{"compound": "InGa3Se2S2", "space_group": "P3m1, trigonal", "system": "As_Se center (site 2 of 2), 1 out of 8", "method": "DFT-LDA", "remark": "doubtful", "net spin moment of the cell [μB]": 0.001, "largest spin moment on one atom [μB]": 0.000}
{"compound": "1T-HfSe2", "space_group": "P-3m1, trigonal", "system": "2D slab, layer count 1", "method": "r²SCAN+rVV10", "formation energy [eV/atom]": -1.47}
{"compound": "SnSi4C5", "space_group": "I-4m2, tetragonal", "system": "V_C^{0} center (site 3 of 3), supercell of 50 atoms", "method": "r2SCAN meta-GGA", "mean outward shift of the defect site's first shell of neighbours [Å]": -0.062, "largest shift of a host atom [Å]": 0.216}
{"compound": "CoPtNi2Si4", "space_group": "P21/m, monoclinic", "method": "GGA-PBE", "volume [Å³/atom]": 13.0}
{"compound": "SiO2", "space_group": "P1", "system": "neutral O vacancy (site 4 of 8), 24-atom cell", "method": "GGA-PBEsol", "mean outward shift of the defect site's first shell of neighbours [Å]": -0.215, "largest shift of a host atom [Å]": 0.426}
{"compound": "delafossite PrCuO2", "lab value": "volume = 17.34 Å³/atom (diffraction)", "method": "GGA-PBE", "volume [Å³/atom]": 17.4}
{"compound": "PdNiGeSi", "space_group": "P21/m", "system": "(010) surface, 5.1 Å film", "method": "GGA-PBEsol", "mean distance to the nearest neighbour [Å]": 2.286, "distance between the film's outermost nuclei [Å]": 3.392, "shortest distance between two atoms [Å]": 2.204}
{"compound": "Sb", "system": "film, in (0001) orientation,, thickness of about 15 Å, with substitution of the outermost Sb by As", "method": "GGA-PBEsol", "density of states within about 0.2 eV of the Fermi level [states/eV per atom]": 0.170}
{"compound": "SnGe15", "space_group": "P3m1, trigonal", "system": "V_Ge^{0} center (site 1 of 15), supercell of 48 atoms", "method": "r2SCAN meta-GGA", "mean outward shift of the defect site's first shell of neighbours [Å]": -0.346, "largest shift of a host atom [Å]": 0.367}
{"compound": "zinc-blende CdS", "space_group": "F-43m, cubic", "lab value": "band gap = 2.42 eV (sphalerite, 298 K)", "method": "HSE06 hybrid DFT", "theoretical smallest direct gap [eV]": 2.084}
{"compound": "rock-salt HoBi(0 0 1) surface", "system": "6.3 Å thick film", "method": "r2SCAN meta-GGA", "remark": "doubtful: the cells may be in different spin or electronic states, so their differences needn't come from the stated change", "magnetic moment [μB/atom]": 1.88}
{"compound": "GeSi2N4(0 1 0) surface", "space_group": "P21/m, monoclinic", "system": "5.9 Å thick film", "method": "GGA-PBE", "electron affinity [eV]": 4.47}
{"compound": "SnHfO3", "space_group": "R-3, rhombohedral", "system": "2D slab, layer count 2", "method": "BLYP", "ionization potential [eV]": 4.83}
{"compound": "In3Ga2AlAs6", "space_group": "P3m1, trigonal", "method": "GGA-PBEsol", "volume [Å³/atom]": 25.4}
{"compound": "Pd2Se3S", "space_group": "P21, monoclinic", "system": "Te_S center, 1 out of 4", "method": "SCAN", "remark": "doubtful: it includes the strain energy of another functional's geometry", "substitution energy [eV]": 0.21}
{"compound": "TiWAl(0 0 1) surface", "space_group": "Fmm2, orthorhombic", "system": "7.0 Å thick film", "method": "GGA-PBEsol", "work function [eV]": 4.54}
{"compound": "Hg6Si2O7", "system": "Zn_Hg center (site 2 of 2) in a sheet, with 8.33% zinc", "method": "GGA-PBEsol", "electron affinity [eV]": 3.84}
{"compound": "CdTe(1 1 0) surface", "system": "9.2 Å thick film", "lab value": "bulk CdTe (F-43m): band gap = 1.5 eV (bulk)", "method": "HSE06@PBE", "theoretical smallest direct gap [eV]": 2.154}
{"compound": "AgInSTe(11-20) surface", "space_group": "R3m, rhombohedral", "system": "5.9 Å thick film", "method": "PBE+D3(BJ)", "work function [eV]": 4.69}
{"compound": "C54 TiGe2", "space_group": "Fddd", "system": "(100) surface, 7.5 Å film", "method": "GGA-PBEsol", "surface energy [J/m2]": 1.82}
{"compound": "Ga3AlP2As2", "space_group": "Cm", "system": "(010) surface, 7.9 Å film", "method": "r2SCAN meta-GGA", "remark": "doubtful: it includes the strain energy of another functional's geometry", "surface energy [J/m2]": 0.82}
{"compound": "SrInCdSb2", "space_group": "P3m1, trigonal", "system": "Sn_Sb center (next to 1 Cd and 3 In), with 25% tin", "method": "rVV10", "density of states within about 0.4 eV of the Fermi level [states/eV per atom]": 0.265}
{"compound": "Cd2GeSiO6", "space_group": "P21/c, monoclinic", "method": "r2SCAN meta-GGA", "formation energy [eV/atom]": -1.86}
{"compound": "Al2GaP2As", "space_group": "P3m1, trigonal", "method": "r2SCAN meta-GGA", "theoretical smallest direct gap [eV]": 2.063}
{"compound": "Hf2ZrSnO8", "space_group": "I-42m", "method": "GGA-PBE", "static dielectric constant": 124.4}
{"compound": "Zr4CN", "space_group": "Cmmm, orthorhombic", "method": "GGA-PBEsol", "formation energy [eV/atom]": -1.03}
{"compound": "thortveitite-type Sc2Si2O7(1 1 0) surface", "system": "15.4 Å thick film", "method": "DFT-LDA", "remark": "doubtful: it includes the strain energy of another functional's geometry", "surface energy [J/m2]": 1.31}
{"compound": "NbMoPd2Si2", "space_group": "Pmn21, orthorhombic", "system": "V_Pd^{0} center (site 1 of 2), supercell of 24 atoms", "method": "GGA-PBE", "mean outward shift of the defect site's first shell of neighbours [Å]": -0.138, "largest shift of a host atom [Å]": 0.229}
{"compound": "MgZnF4(1 0 0) surface", "space_group": "P-421m, tetragonal", "system": "9.5 Å thick film", "method": "PBEsol+D3(BJ)", "electron affinity [eV]": 4.45}
{"compound": "rock-salt SnTe", "space_group": "Fm-3m", "system": "(110) surface, 4.5 Å film", "method": "r2SCAN meta-GGA", "surface energy [J/m2]": 0.17}
{"compound": "MgLa6In", "space_group": "Cm, monoclinic", "system": "La_i^{0} center, supercell of 24 atoms", "method": "r2SCAN meta-GGA", "density of states within about 0.4 eV of the Fermi level [states/eV per atom]": 1.183}
{"compound": "NaCl-type LaSe(1 1 0) surface", "system": "8.5 Å thick film", "method": "r²SCAN+D3(BJ)", "density of states within about 0.2 eV of the Fermi level [states/eV per atom]": 0.686}